{"formula": "Hf2MgO5", "sg": "Cmcm", "xc": "MACE-MPA-0 (machine-learned potential)", "volume [Å³ per atom]": 14}
{"formula": "TiHf3S4Se4", "sg": "Cm", "xc": "r²SCAN+D3(BJ)", "volume [Å³ per atom]": 23}
{"formula": "PdY2Ge", "sg": "Amm2", "xc": "r2SCAN meta-GGA", "volume [Å³ per atom]": 23}
{"formula": "AlN", "sg": "P42/mnm", "xc": "PET-MAD-S 1.6 (machine-learned potential)", "volume [Å³ per atom]": 11, "measured": "AlN (P63mc): volume = 10.43 Å³/atom (diffraction)"}